Computed values

We ran rev-vdW-DF2 on an isolated sheet of Ge$_2$SbScSe$_5$ in P3m1, trigonal (layer number N = 1) (remark: doubtful) and found that its E$_{vac}$ − E$_{VBM}$ is 5.10 eV.
We ran revPBE on a rhombohedral cesium germanium tribromide(11$\bar{2}$0) slab (slab thickness = 16.0 Å) and found that its E$_{vac}$ − E$_{VBM}$ is 5.48 eV.
We ran DFT-r2SCAN on a sheet of MoSe2 and found that its E$_{vac}$ − E$_{VBM}$ is 5.54 eV.
Experimentally, the (110) surface of ZnTe (F-43m) has an ionisation energy of 5.76 eV ((110) face). We ran rev-vdW-DF2 on a sphalerite zinc telluride(110) slab (slab thickness = 4.3 Å) and found that its E$_{vac}$ − E$_{VBM}$ is 5.47 eV.